Computed values

DFT-PBEsol run on orthorhombic HfWTi2O8 [C222, orthorhombic] finished: unit-cell edge length a = 5.518 Å, lattice parameter b = 9.743 Å, c = 5.516 Å, crystallographic density D_x = 6.564 g/cm³, average nearest-neighbor distance = 1.962 Å, distance from titanium to the closest atom in its first coordination shell = 1.952 Å
rev-vdW-DF2 run on trigonal Ge2Ga2Te5 [P-3m1, trigonal], under biaxial strain of +1.6% in the (0001) plane, other dimensions fixed finished: mean biaxial stress (tension positive) = 1.528 GPa
DFT-r2SCAN run on hexagonal Y4As2Te3 [P-6m2, hexagonal] finished: lowest Γ-point phonon frequency excluding acoustic modes (imaginary reported as negative) = -39.61 cm⁻¹
DFT-PBEsol run on cubic MgCdSc4O8 [F-43m, cubic], fixed MgCdIn4O8 cell finished: lowest Γ-point phonon frequency excluding acoustic modes (imaginary reported as negative) = 127.4 cm⁻¹, average ε_∞ = 4.354, directionally averaged long-wavelength refractive index = 2.087, optical anisotropy Δn (n_e − n_o) = 0.000
DFT (LDA) run on trigonal Mo3ReS5Se3 [P3m1, trigonal], under biaxial strain of +1.6% in the (0001) plane, other dimensions fixed (remark: doubtful) finished: density of states within about 0.4 eV of the Fermi energy = 0.248 states/eV per atom
DFT-r2SCAN run on tetragonal Sr2HfTiO6 [P4/mmm, tetragonal], ε_[100] = +1%, uniaxial (remark: doubtful) finished: m_h* (harmonic average over directions) = 1.247 m_e
DFT (LDA) run on trigonal Ga2PI [P3m1, trigonal] (remark: doubtful: it includes the strain energy of another functional's geometry) finished: E_form = -0.1 eV per atom
PBE+D3(BJ) run on trigonal VSnS3Se [P3m1, trigonal], +3.6% [11-20]/[1-100] shear strain finished: total magnetic moment per atom = 0.2 μB/atom
HSE06@PBE run on orthorhombic antimony sulphoiodide [Pnma, orthorhombic], Pnma starting geometry finished: calculated min. direct gap = 2.326 eV; vs measured: smallest direct gap = 1.88 eV (paraelectric, along c, 298 K, E parallel to c, absorption edge)
rev-vdW-DF2 run on PtReTe4 [P2/m] finished: crystallographic density D_x = 9.680 g/cm³, average nearest-neighbor distance = 2.691 Å, unit-cell edge length a = 5.654 Å, lattice parameter b = 3.851 Å, c = 7.028 Å, lattice parameter β (conventional cell) = 91.64 degrees
DFT (LDA) run on trigonal ordered In0.25Ga0.75S [P3m1, trigonal] finished: m_h* (harmonic average over directions) = 0.323 m_e
PET-OMat-S (machine-learned potential) run on orthorhombic HfVO4 [Pmn2_1, orthorhombic] finished: Θ_D (elastic) = 393.6 K
DFT-PBEsol run on orthorhombic BaCaTi2O6 [Amm2, orthorhombic], fixed BaSrTi2O6 cell finished: calculated energy band gap = 2.0 eV
PBE+D3(BJ) run on cubic perovskite CsHgF3, biaxial ε_∥ = +2%, (001) plane finished: cell volume per atom = 20 Å³/atom; vs measured: unstrained CsHgF3 (Pm-3m): volume = 19.09 Å³/atom (diffraction)
TPSS run on cubic CsRbAgBiCl6 [F-43m, cubic] finished: cell volume per atom = 32 Å³/atom
PET-OMAD-S (machine-learned potential) run on tetragonal ZrTaC2 [P4/mmm, tetragonal] finished: lowest Γ-point phonon frequency excluding acoustic modes (imaginary reported as negative) = 187.2 cm⁻¹